Mg2TiO4 (C2/m, no. 12) was studied in r2SCAN, where its volume equals 12 Å3/atom.

ScBr2I (Cmcm, no. 63) was studied in OFR2, where its volume equals 31 Å3/atom.

TiPt2Se4Te2 (P-3m1) (-2% uniaxial strain along [11-20]) was studied in r2SCAN+D3(BJ), where its volume equals 23 Å3/atom.

MgZn3TeS2Se (Amm2) was studied in HSE06, where its volume equals 24 Å3/atom.

Within SevenNet-0 (machine-learned potential), LiTl2AlCl6 (Fm-3m, no. 225) is found to have a volume of 25 Å3/atom.

YGeS (P4/nmm) was studied in MACE-MPA-0 (machine-learned potential), where its volume equals 21 Å3/atom.

Within PBEsol, Ni6InSn (P-6m2, no. 187) is found to have a volume of 12 Å3/atom.

Al4N3Sb (Pmm2) was studied in PBEsol, where its volume equals 13 Å3/atom.

In3Ga4P6As (R3m, no. 160) ((0001) plane strained biaxially by -3%) was studied in HSE06, where its volume equals 22 Å3/atom.

Hf4TaW3Si4 (I-42m, no. 121) ((001) plane strained biaxially by -1.5%) was studied in r2SCAN, where its volume equals 17 Å3/atom.

TaW2B6 (R-3m, no. 166) (-0.5% strain applied along the [11-20] axis) was studied in r2SCAN, where its volume equals 9 Å3/atom.

In5NP2As2 (R3m, no. 160) (at 4 gigapascals) was studied in LDA, where its volume equals 23 Å3/atom.

Within r2SCAN, rhombohedral LaAlO3 is found to have a volume of 11 Å3/atom. Measurements on it find a volume of 11.05 Å³/atom (diffraction).

FeMnO3 (R-3, no. 148) was studied in PBEsol, where its volume equals 9 Å3/atom.

Within PET-MAD-S 1.6 (machine-learned potential), CsK3Te2 (P-4m2, no. 115) is found to have a volume of 49 Å3/atom.

Na2Li2Cd2Se3S (C2) was studied in PET-MAD-S 1.6 (machine-learned potential), where its volume equals 24 Å3/atom.

Within LDA, WMo2Cr (F-43m, no. 216) ((001) plane strained biaxially by -1.5%) is found to have a volume of 14 Å3/atom.

MgCd3Hg2S6 (P3m1, no. 156) was studied in B3LYP, where its volume equals 26 Å3/atom.

beta-Ga2O3 (C2/m) (-4.5% biaxial strain in the (001) plane) was studied in PET-OMAD-S (machine-learned potential), where its volume equals 10 Å3/atom. In the lab, unstrained Ga2O3 (C2/m) shows a volume of 10.44 Å³/atom (273 K, diffraction).

MoRuRhSi (I4/mmm, no. 139) was studied in AM05, where its volume equals 13 Å3/atom.

InSb ((111) plane strained biaxially by +3%) was studied in PBEsol, where its volume equals 36 Å3/atom. Measurements on unstrained InSb (F-43m) find a volume of 34.12 Å³/atom (diffraction).

Within HISS, TaMoW2 (Fm-3m) is found to have a volume of 16 Å3/atom.

Within vdW-DF2, ilmenite-type NaNbO3 (R-3, no. 148) ((0001) plane strained biaxially by +2%) is found to have a volume of 14 Å3/atom. Experiment gives unstrained NaNbO3 (R-3) a volume of 12.83 Å³/atom (diffraction).

Within PBEsol, delta′-NbN (-1.5% strain applied along the [1-100] axis) is found to have a volume of 10 Å3/atom. In experiments on unstrained NbN (P63/mmc), the volume is 10.55 Å³/atom (diffraction).